DFT results

Heusler LiPd2Ge (space group Fm-3m, No. 225), -2% [001] uniaxial strain / DFT (PBEsol) / mean atomic volume: 13.4 Å³/atom
zinc-blende boron phosphide, +2.4% [001] uniaxial strain / DFT (PBEsol) / bulk elastic modulus: 160 GPa; vs measured: unstrained BP (zinc blende, F-43m): bulk modulus 174 GPa (powder, 300 K, XRD in diamond anvil cell)
Bi2 Cl1 Lu1 O4 (space group P4/mmm, No. 123) / HSE06@PBE / calculated E_g^dir: 2.838 eV
antifluorite Mg2Sn (space group Fm-3m), at 0.5 GPa / DFT (LDA) / mean atomic volume: 24.4 Å³/atom; vs measured: Mg2Sn (Fm-3m) at ambient pressure: volume 25.80 Å³/atom (diffraction)
Mg2 Sb2 Sr1 (space group P-3m1, No. 164), under biaxial strain of +1% in the (0001) plane / HSE06@PBE / calculated E_g^dir: 1.943 eV
Be1 S2 Zn1 (space group P-4m2, No. 115), -2.4% [100] uniaxial strain / DFT (PBEsol) / mean atomic volume: 16.4 Å³/atom
CsCl-type LaZn (space group Pm-3m) / r2SCAN+SOC / density of states within about 0.2 eV of the Fermi energy: 0.997 states/eV per atom / mean carrier speed at the Fermi energy: 4.094 10⁵ m/s
fcc lanthanum / PET-OMAD-S (machine-learned potential) / mean atomic volume: 33.8 Å³/atom; vs measured: volume 37.13 Å³/atom (diffraction)